| crystal | symmetry | functional | remark | result | expt. |
|---|---|---|---|---|---|
| La2CoSb4 | P-4m2 | r2SCAN | - | maximum local moment m_max 1.67 Bohr magnetons; saturation magnetization 0.00 T; Fermi-level spin polarization magnitude 0.00 %; magnetic energy difference ΔE = E_other − EFM (lowest-energy other order) -34 meV per magnetic atom | - |
| MnSc2HfSe6 (manganese scandium hafnium selenide) | P-3m1 | r²SCAN+rVV10 | - | maximum local moment m_max 4.37 Bohr magnetons; saturation magnetization 0.00 T; magnetic energy difference ΔE = E_other − EFM (lowest-energy other order) -21 meV per magnetic atom | - |
| TiCoZnSb2 (titanium cobalt zinc antimonide) | R3m | r²SCAN+rVV10 | - | maximum local moment m_max 1.18 Bohr magnetons; saturation magnetization 0.00 T; Fermi-level spin polarization magnitude 0.00 %; magnetic energy difference ΔE = E_other − EFM (lowest-energy other order) -9 meV per magnetic atom | - |
| Cu2OsTaO6 | R-3 | r²SCANh | - | maximum local moment m_max 1.25 Bohr magnetons; saturation magnetization 0.00 T; magnetic energy difference ΔE = E_other − EFM (lowest-energy other order) -74 meV per magnetic atom | - |
| Tl2CoF6 | F-43m | r2SCAN | - | maximum local moment m_max 2.57 Bohr magnetons; saturation magnetization 0.00 T; magnetic energy difference ΔE = E_other − EFM (lowest-energy other order) -16 meV per magnetic atom | - |
| RuWO6 | P2 | r²SCAN+rVV10 | - | maximum local moment m_max 1.00 Bohr magnetons; saturation magnetization 0.00 T; Fermi-level spin polarization magnitude 0.00 % | - |
| LiMnAs (lithium manganese arsenide) | P4/nmm | r²SCAN+rVV10 | - | maximum local moment m_max 4.03 Bohr magnetons; saturation magnetization 0.00 T; Fermi-level spin polarization magnitude 0.00 %; magnetic energy difference ΔE = E_other − EFM (lowest-energy other order) -272 meV per magnetic atom | ordered moment 3.72 μB (for Mn, at 1.6 K, by neutron diffraction, on a powder) |
| Mn2Si (manganese silicide) | P4/nmm | r2SCAN | - | maximum local moment m_max 3.63 Bohr magnetons; saturation magnetization 0.00 T; Fermi-level spin polarization magnitude 0.00 %; magnetic energy difference ΔE = E_other − EFM (lowest-energy other order) -16.4 meV per magnetic atom | - |
| Ag2ScRuO5 (silver scandium ruthenium oxide) | P21/c | r2SCAN | - | maximum local moment m_max 1.39 Bohr magnetons; saturation magnetization 0.00 T; magnetic energy difference ΔE = E_other − EFM (lowest-energy other order) -54 meV per magnetic atom | - |
| YCoTiI7 (yttrium cobalt titanium iodide) | P2/c | r²SCAN+U+rVV10 | the magnetic order is undecided | maximum local moment m_max 2.63 Bohr magnetons; saturation magnetization 0.02 T; magnetic energy difference ΔE = E_other − EFM (lowest-energy other order) -5 meV per magnetic atom | - |
| PbFe4V2O12 (lead iron vanadium oxide) | R3m | r²SCAN+U | - | maximum local moment m_max 3.85 Bohr magnetons; saturation magnetization 0.00 T; magnetic energy difference ΔE = E_other − EFM (lowest-energy other order) -185 meV per magnetic atom | - |
| Ca2CoFe2N3 | Cmm2 | r2SCAN | - | maximum local moment m_max 2.65 Bohr magnetons; saturation magnetization 0.00 T; Fermi-level spin polarization magnitude 0.00 %; magnetic energy difference ΔE = E_other − EFM (lowest-energy other order) -165 meV per magnetic atom | - |